| Crystal | Symmetry | System | Theory | Mean atomic volume [Å^3/atom] | expt. |
|---|---|---|---|---|---|
| Hf3Nb3Pt2 | Pmm2 | - | PET-OMat-S (machine-learned potential) | 18.6 | - |
| Nb3IrPdIn3 | P-6 | - | GGA-PBEsol | 18.1 | - |
| LaAg2AlPb | I4mm | ordering with I4mm symmetry, 50% of pairs unlike | GGA-PBEsol | 23.0 | - |
| Ag6CdGe | P4/mmm | - | DFT-LDA | 16.5 | - |
| InAsS2 | C2/m | - | PET-OMat-S (machine-learned potential) | 26.3 | - |
| C5N4 | R3c | under biaxial strain of +2% in the (11-20) plane | PET-OMat-S+D3(BJ) (machine-learned potential) | 15.1 | - |
| Sc2GeTe | P3m1 | - | r²SCAN | 23.8 | - |
| FePtCuNi2 | Pm | ordering with Pm symmetry, 43% of pairs unlike | GGA-PBEsol | 12.0 | - |
| GeAs2S2Te2 | Pmm2 | pressurized to 0.5 GPa | PET-OMAD-S (machine-learned potential) | 23.9 | - |
| strontium zirconium trioxide | Cmcm | pressurized to 2.5 GPa | r²SCAN | 13.8 | SrZrO3 (Pnma) at ambient pressure: volume = 13.79 Å³/atom (diffraction) |
| Sr2Ni6Sn | C2/m | under uniaxial strain of +0.5% in the [100] direction | SevenNet-l3i5 (machine-learned potential) | 17.0 | - |
| ordered Hf0.75Ti0.25S2 | R-3m | - | rev-vdW-DF2 | 21.8 | - |
| Ga6PAs5 | C2 | +2% uniaxial strain along [100] | r²SCAN | 22.5 | - |
| ordered Sn0.2Ge0.8Te | Cm | under uniaxial strain of -2% in the [100] direction | GGA-PBEsol | 27.1 | - |
| thortveitite-type Sc2Ge2O7 | C2/m | - | GGA-PBEsol | 12.4 | - |
| MnCoZn2 | I4/mmm | pressurized to 6 GPa | PET-OMat-S (machine-learned potential) | 12.4 | - |
| NbMoCu3Al3 | Pmm2 | under uniaxial strain of -1.2% in the [001] direction | PET-OMAD-S (machine-learned potential) | 14.1 | - |
| Ba3SiO | Pm-3m | - | GGA-PBEsol | 29.9 | - |
| Nb5TaC3N3 | P3m1 | - | GGA-PBEsol | 11.0 | - |
| Hg2InGa4 | C2/m | - | GGA-PBEsol | 20.9 | - |
| Al7N3As3Sb | Imm2 | - | PET-OMAD-S (machine-learned potential) | 17.0 | - |
| Sr3CaNi4O8 | Pm | - | SevenNet-l3i5 (machine-learned potential) | 13.1 | - |
| Cd2ZnO3 | P-3m1 | - | GGA-PBEsol | 11.9 | - |
| TaNi7 | Fm-3m | under uniaxial strain of -1.5% in the [110] direction | SevenNet-0 (machine-learned potential) | 11.6 | - |
| Ca3Cu2Cd2P4 | P-3m1 | - | GGA-PBEsol | 19.5 | - |
| Y2Mn2Ga2C | C2/m | - | r²SCAN | 17.9 | - |
| YPt3Ge | P4mm | - | HSE12s | 18.5 | - |
| Zn5S2Se2Te | R3m | - | GGA-PBEsol | 18.2 | - |
| Hf4MnCu | P4/mmm | under uniaxial strain of +0.5% in the [100] direction | GGA-PBEsol | 17.7 | - |
| TiRuBr6 | P-31m | - | DFT-LDA | 25.0 | - |
| Ta3W2CN4 | P3m1 | - | GGA-PBEsol | 10.5 | - |
| URh2Ge2 | I4/mmm | under uniaxial strain of +0.8% in the [100] direction | MACE-MPA-0 (machine-learned potential) | 17.8 | - |